Simulation summary

Ga3I2Br in Cm
functional: G0W0 with spin-orbit coupling
computed bandgap energy: 1.46 eV

ClCrRbS in P4/nmm
functional: HSE06
computed bandgap energy: 2.10 eV

InPPbSe in P3m1
functional: rev-vdW-DF2
computed bandgap energy: 0.42 eV

IrO3 (iridium trioxide) in Cmcm
functional: HSE06+D3
computed bandgap energy: 0.00 eV

Ga2I2Sn in I-4m2
functional: r2SCAN+rVV10
computed bandgap energy: 0.35 eV

F3LiRa in Pm-3m
functional: DD-r2SCANH with spin-orbit coupling
computed bandgap energy: 11.54 eV

TbLuW2C3 in Cm
functional: r2SCAN
remark: 4f levels left out
computed bandgap energy: 0.00 eV

Li3Mg4O8Ta in Cm
functional: DD-r2SCANH with spin-orbit coupling
computed bandgap energy: 6.06 eV

MnTe2V in R-3m
functional: HSE06
computed bandgap energy: 1.34 eV

AlAs2Cs2Li in Ibam
functional: r2SCAN+rVV10
computed bandgap energy: 1.71 eV

BaF4GeLa2 in R-3m
functional: HSE06
computed bandgap energy: 0.83 eV

BiTeTh in I4/mmm
functional: PBEsol
computed bandgap energy: 0.00 eV

Al2CuMg in Cmcm
functional: r2SCAN
computed bandgap energy: 0.00 eV

γ-titanium monohydride in P42/mmc
functional: r2SCAN
computed bandgap energy: 0.00 eV

beta-cristobalite silica in I-42d
functional: DD-r2SCANH
computed bandgap energy: 10.82 eV
experiment: SiO2 (α-quartz, P3121): band gap = 8.9 eV

HfLi2O6W in R3
functional: DD-r2SCANH with spin-orbit coupling
computed bandgap energy: 5.23 eV

Ba2Mg in I4/mcm
functional: r2SCAN
computed bandgap energy: 0.00 eV

PoPt in P63/mmc
functional: r2SCAN+rVV10
computed bandgap energy: 0.00 eV

BrClRb in I4/mmm
functional: HSE06
computed bandgap energy: 3.32 eV

GeTaTi2 in P4/mmm
functional: r2SCAN
computed bandgap energy: 0.00 eV

Ca4YO(BO3)3 (yttrium calcium oxyborate) in Cm
functional: GW (G0W0 from r2SCAN)
computed bandgap energy: 7.37 eV

TiOF2 (titanium oxyfluoride) in P-6m2
functional: r2SCAN
computed bandgap energy: 3.24 eV
experiment: TiOF2 (cubic, Pm-3m): band gap = 2.97 eV (powder, UV-Vis diffuse reflectance)

BaBr3Li in Cmcm
functional: r2SCAN+rVV10
computed bandgap energy: 4.40 eV

Cs3BiO3 in P213
functional: DD-r2SCANH with spin-orbit coupling
computed bandgap energy: 5.48 eV

K2Mo3O12Th in C2/c
functional: HSE06
computed bandgap energy: 5.04 eV

In2Se3 (indium(III) selenide) in P21/m
functional: HSE06
computed bandgap energy: 1.49 eV
experiment: In2Se3 (phase not stated): band gap = 1.25 eV (298 K)

O7Tl2W2 in Amm2
functional: HSE06
computed bandgap energy: 1.26 eV

H4LaPd in Cmcm
functional: PBEsol
computed bandgap energy: 0.00 eV

CeO4Ti in P4/nbm
functional: HSE06
computed bandgap energy: 3.16 eV

KMgP in P4/nmm
functional: HSE06
computed bandgap energy: 2.60 eV

Br4HgLu2O2 in C2/m
functional: r2SCAN
computed bandgap energy: 2.77 eV

Ag2BiCs in R-3m
functional: HSE06
computed bandgap energy: 0.00 eV